Calculated properties

MgZn2P2 [P-3m1] by PET-OMat-S (machine-learned potential) (remark: without LO-TO splitting) -> highest zone-center phonon 288 cm⁻¹
LuZnPO [R-3m] by PET-OMat-S (machine-learned potential) (remark: without LO-TO splitting) -> highest zone-center phonon 479 cm⁻¹
Mg3HgTe4 [P-43m], at 2 GPa by DFT (r2SCAN) (remark: without LO-TO splitting) -> highest zone-center phonon 282 cm⁻¹
Y2Cu2Te [P-6m2] by HSEsol (remark: without LO-TO splitting) -> highest zone-center phonon 238 cm⁻¹
zinc blende CoN, at 6 GPa by DFT (PBEsol) (remark: without LO-TO splitting) -> highest zone-center phonon 664 cm⁻¹
La2AlSi2 [Immm] by PET-OMat-S (machine-learned potential) (remark: without LO-TO splitting) -> highest zone-center phonon 316 cm⁻¹
HfSi2C3 [P3m1] by MACE-MPA-0 (machine-learned potential) (remark: without LO-TO splitting) -> highest zone-center phonon 806 cm⁻¹
gamma-SrRh2As2, +3.6% uniaxial strain along [001], other dimensions held by DFT (r2SCAN) (remark: without LO-TO splitting) -> highest zone-center phonon 240 cm⁻¹
TaWMo2As4 [Pmm2] by DFT (PBEsol) (remark: without LO-TO splitting) -> highest zone-center phonon 288 cm⁻¹
RhCo5 [P4/mmm], on the lattice of RhCu5 by DFT (r2SCAN) (remark: without LO-TO splitting) -> highest zone-center phonon 255 cm⁻¹
KRbNa2Se2 [P4mm] by PET-OMat-S+D3(BJ) (machine-learned potential) (remark: without LO-TO splitting) -> highest zone-center phonon 209 cm⁻¹
SnTe2 [R-3m] by DFT (LDA) (remark: without LO-TO splitting) -> highest zone-center phonon 166 cm⁻¹
RbKPtC2 [P3m1] by DFT (PBEsol) (remark: without LO-TO splitting) -> highest zone-center phonon 1807 cm⁻¹
BaSrSc2Se6 [Cm] by DFT (r2SCAN) (remark: without LO-TO splitting) -> highest zone-center phonon 270 cm⁻¹
Rb2ZnF4 [I4/mmm], on the lattice of Rb2CdF4 by DFT (PBEsol) (remark: without LO-TO splitting) -> highest zone-center phonon 413 cm⁻¹
RbKSb2S4 [C2], +1.6% biaxial strain in the (001) plane by hybrid DFT (HSE06) (remark: without LO-TO splitting) -> highest zone-center phonon 351 cm⁻¹
Sn4S5 [I4/m] by HSEsol (remark: without LO-TO splitting) -> highest zone-center phonon 212 cm⁻¹
TaCrC [P3m1], -0.75% biaxial strain in the (11-20) plane by DFT (PBEsol) (remark: without LO-TO splitting) -> highest zone-center phonon 700 cm⁻¹
Ga5AlN2Sb4 [P3m1] by DFT (PBEsol) (remark: without LO-TO splitting) -> highest zone-center phonon 602 cm⁻¹
NiCu2In [P4/mmm] by PET-OMat-S (machine-learned potential) (remark: without LO-TO splitting) -> highest zone-center phonon 222 cm⁻¹
rhombohedral BaTiO3 [R3m], at 10 GPa by DFT (r2SCAN) (remark: doubtful: two programs disagree under PBEsol; without LO-TO splitting) -> highest zone-center phonon 510 cm⁻¹; vs experiment: BaTiO3 (R3m) at ambient pressure: highest zone-centre phonon = 522 cm⁻¹ (single crystal, Raman scattering)
AgIn2Sn [P4mm] by DFT (PBEsol) (remark: without LO-TO splitting) -> highest zone-center phonon 118 cm⁻¹
B5N3PAs [Imm2], at 6 GPa by DFT (PBEsol) (remark: without LO-TO splitting) -> highest zone-center phonon 1038 cm⁻¹
Ti2Zn2Sn [Cmmm] by HSE03 (remark: without LO-TO splitting) -> highest zone-center phonon 277 cm⁻¹